First-principles data

Task: estimate the PBE result for Cu2 Te2 Tl1 (I4/mmm) (at 2 GPa).
Answer: volume 24.0 Å³/atom

Task: estimate the PBE result for Co1 Fe3 Ni2 (C2/m).
Answer: volume 11.3 Å³/atom

Q: What does WC give for Ag2 Au1 Mg3 Y3 (Amm2)?
A: The density of states within about 0.2 eV of the Fermi level is 0.961 states/eV per atom.

Q: What does PET-OMat-S (machine-learned potential) give for Ba1 Co1 Hf1 O4 (I4mm) (remark: without LO-TO splitting)?
A: The highest zone-center phonon frequency is 590 cm-1.

Q: What does PBEsol give for Cu2 Ni1 (Fm-3m)?
A: The volume is 13.1 Å³/atom.

Task: estimate the PBE result for LiNO3 (R-3c) (remark: doubtful).
Answer: hole mass (harmonic mean over directions) 3.842 m_e

Q: What does PBE give for La2 Lu1 O6 Y1 (Pm) (+3% uniaxial strain along [100])?
A: The lattice constant a is 6.115 Å, the lattice constant b is 3.777 Å, the lattice constant c is 6.546 Å, the density is 7.004 g/cm³, the mean distance to the nearest neighbour is 2.263 Å and the shortest distance from Lu to its first shell of neighbours is 2.169 Å.

Q: What does PET-OMAD-S (machine-learned potential) give for Ag1 La1 O1 S1 (P3m1) (+2.4% uniaxial strain along [1-100])?
A: The energy relative to the unstrained cell is 1.926 meV/atom and the uniaxial stress, positive in tension is 1.050 GPa.

Experimentally, unstrained CsBr (Pm-3m) has a highest zone-centre phonon of 76.39 cm⁻¹ (measured phonon dispersion).
Q: What does PBEsol give for CsCl-type CsBr (Pm-3m) (-1.2% biaxial strain in the (110) plane) (remark: without LO-TO splitting)?
A: The highest zone-center phonon frequency is 78 cm-1.

Q: What does PBEsol give for ordered Pd₂Ge₀.₅Si₀.₅ (P-6m2)?
A: The lattice constant a is 4.212 Å, the lattice constant c is 5.558 Å, the density is 10.24 g/cm³ and the mean distance to the nearest neighbour is 2.535 Å.

Q: What does PBEsol give for BaMgPCl (P4/nmm) (on the lattice of BaMgAsCl)?
A: The density of states within about 0.2 eV of the Fermi level is 0.112 states/eV per atom.

Q: What does PBE give for layered perovskite Sr₂RuO₄ (-2.4% biaxial strain in the (001) plane) (remark: doubtful)?
A: The energy relative to the unstrained cell is 17.64 meV/atom.